Computed values

- In2TeSe (Fmmm): SCAN+rVV10 (remark: doubtful: the gap is so narrow that the bands may be crossed or inverted) calculated band gap E_g 0.07 eV
- CrPt₃ (I4/mmm), udud magnetic order: TM magnetic moment 0.00 μB/atom; vs expt.: Cr0.25Pt0.75 (Pm-3m): saturation moment per atom 0.63 μB (spontaneous magnetization)
- ordered GeTe₀.₅S₁.₅ (C2), +1% strain along the [010] axis, no transverse cell relaxation: revTPSS calculated smallest direct gap 1.653 eV
- Pb2CdSnTe4 (P2/m): SevenNet-l3i5 (machine-learned potential) (remark: without LO-TO splitting) highest optical phonon frequency at Γ 110 cm⁻¹
- Pt₂CuZn (Pmmm): PET-OMAD-S (machine-learned potential) θ_D from elastic constants 280.6 K
- U2Pt2In (P4/mbm): LDA (remark: not the ground state; doubtful: it includes the strain energy of another functional's geometry) ΔH_f -0.36 eV atom⁻¹
- TeSeO₄ (Ima2), (100) biaxial strain, ε = -3%: r²SCAN electron effective mass 0.46 mₑ
- W₃Cu₂Al₄ (C2/m): GAM density of states within about 0.2 eV of the Fermi energy 0.649 states/eV per atom
- ordered Na₀.₅Li₀.₅RuO₃ (C2): GGA-PBEsol mean atomic volume 11.1 Å³ per atom
- YS (P63/mmc), started as NiAs type: GGA-PBEsol ΔH_f -2.04 eV atom⁻¹
- CsCl-type TiAu, 2.5 GPa: AM05 density of states within about 0.2 eV of the Fermi energy 1.706 states/eV per atom, average v_F 2.662 10⁵ m/s, highest spin moment of any atom 0.000 Bohr magnetons; vs expt.: TiAu (orthorhombic Pmma) at ambient pressure: ordered moment 0.15 μB (for Ti, neutron diffraction)
- W₆Cu₇ (R3̄m), uniaxially strained by +2% along [11̄00]: EAM (force field) mean atomic volume 13.9 Å³ per atom
- Na3CrH6 (C2/m), -1.5% biaxial strain in the (001) plane: LDA magnetic moment 0.30 μB/atom
- VAl₂Mo₂C₅ (R3m): RPA@r2SCAN ΔH_f 0.05 eV atom⁻¹
- coesite (silica) (C2/c), (010) biaxial strain, ε = +1.6%: LDA calculated smallest direct gap 5.682 eV; vs expt.: unstrained SiO2 (P42/mnm): optical gap 8.75 eV (single crystal, 290 K, optical absorption threshold)
- Y₄Co₂Sn₅ (C2/m), (010) biaxial strain, ε = -0.5%: HSE density of states within about 0.4 eV of the Fermi energy 0.426 states/eV per atom, E_strained − E_unstrained 0.508 meV atom⁻¹, mean biaxial stress (tension positive) -0.778 GPa
- Pt2AgNiSi4 (Pm), +3% biaxial strain in the (001) plane: BLYP density of states within about 0.2 eV of the Fermi energy 0.320 states/eV per atom
- LaAu₂Li₂ (I4/mmm): r²SCAN density ρ 8.576 g/cc, mean nearest-neighbour distance 2.810 angstrom, lattice parameter along the a axis 4.013 angstrom, unit-cell edge length c 13.14 angstrom, mean bond length between the Li site and its 8 nearest neighbours 2.776 angstrom
- Zn₄NiMnGa₂ (P4/mmm): r²SCAN (remark: not the ground state) calculated band gap E_g 0.00 eV
- Ba3As2Bi (P-62m): B3PW91 calculated band gap E_g 1.07 eV
- Ga₃BN₂P₂ (P3m1), 3 GPa: GGA-PBEsol density of states within about 0.2 eV of the Fermi energy 0.136 states/eV per atom
- AlGaS2 (Cm): LDA orientationally averaged effective hole mass (harmonic average) 0.601 mₑ
- 8H-silicon carbide, (112̄0) biaxial strain, ε = -1.6%: GGA-PBEsol electron effective mass 0.37 mₑ; vs expt.: unstrained SiC (phase not stated): electron mass 0.6 m_e
- Al₅N₃PAs (R3m): r²SCAN mean atomic volume 14.2 Å³ per atom